{"compound": "InNaTe2", "space_group": "#122", "method": "DFT (PBE)", "ΔHf [eV/atom]": -0.59}
{"compound": "Ir3Th2Si5", "space_group": "#72", "method": "DFT (PBE)", "volume per atom [Å3/atom]": 17.5}
{"compound": "Fe2Sr2O5", "space_group": "#46", "method": "a test of r2SCAN+U's magnetic order (no splitting calculated)", "mean AM spin splitting at the HSE06 level [eV]": 0.000}
{"compound": "Mg(SO3F)2·2H2O", "space_group": "#14", "method": "DD-r2SCANH", "calculated energy band gap [eV]": 11.17}
{"compound": "ZrFe4As2", "space_group": "P42/mnm", "method": "a learned potential, quasi-harmonic to first order, on a structure that the potential relaxed and DFT didn't", "MLIP-predicted c-axis CTE at room temperature [10⁻⁶/K]": 4.9}
{"compound": "Ni2CoY", "space_group": "#166", "method": "DFT (PBEsol)", "volume per atom [Å3/atom]": 13.8}
{"compound": "Mo3B2S9", "space_group": "#189", "method": "r2SCAN+rVV10", "ΔHf [eV/atom]": -0.78}
{"compound": "Rh8Ca3B6", "space_group": "#69", "method": "DFT (PBE)", "bulk modulus [GPa]": 169}
{"compound": "KCuNiF6", "space_group": "F-43m", "method": "r2SCAN+U", "volume per atom [Å3/atom]": 12.9}
{"compound": "Mo2Cu3Cl9", "space_group": "#1", "method": "r2SCAN+rVV10", "ΔHf [eV/atom]": -0.97}
{"compound": "ReBaO3Cl3", "space_group": "#4", "method": "r2SCAN+rVV10", "decomposition energy (negative if stable) [meV atom⁻¹]": 24}
{"compound": "Ba3Er4O9", "space_group": "R3", "method": "DFT (PBEsol)", "volume per atom [Å3/atom]": 16.2, "experimental value": "volume 16.76 Å³/atom (diffraction)"}